Simulation summary

[DFT-PBEsol] tetragonal Sc2NiAl4Ge2 [#139]: V/N = 16.6 A^3/atom
[DFT-PBEsol] Ta3MoSi2 [Fmm2]: V/N = 15.4 A^3/atom
[DFT-PBEsol] orthorhombic AgAlSeS [#24]: V/N = 22.3 A^3/atom
[MACE-MPA-0 (machine-learned potential)] tetragonal CaFePN [#129]: V/N = 13.1 A^3/atom
[DFT-PBEsol] CaMgY2O8 [Cm]: V/N = 12.6 A^3/atom
[DFT-PBEsol] tetragonal Ge (germanium) [#136]: V/N = 26.0 A^3/atom [observed: Ge (Fd-3m): volume = 22.63 Å³/atom (298 K, diffraction)]
[DFT (r2SCAN)] tetragonal Nb3Ir4Zn [#123]: V/N = 15.3 A^3/atom
[DFT-PBEsol] tetragonal Ba2Zn3GaSn4 [#115]: V/N = 25.1 A^3/atom
[DFT-PBEsol] monoclinic Cd4HgS2Te2Se [#8]: V/N = 29.1 A^3/atom
[SevenNet-0 (machine-learned potential)] β-cristobalite-type GeO2 [I-42d]: V/N = 16.7 A^3/atom [observed: GeO2 (P42/mnm): volume = 9.23 Å³/atom (diffraction)]
[SevenNet-0 (machine-learned potential)] monoclinic SrLuF5 [#15]: V/N = 13.5 A^3/atom
[DFT (LDA)] trigonal U2AsN2 [#164] (remark: doubtful): V/N = 16.0 A^3/atom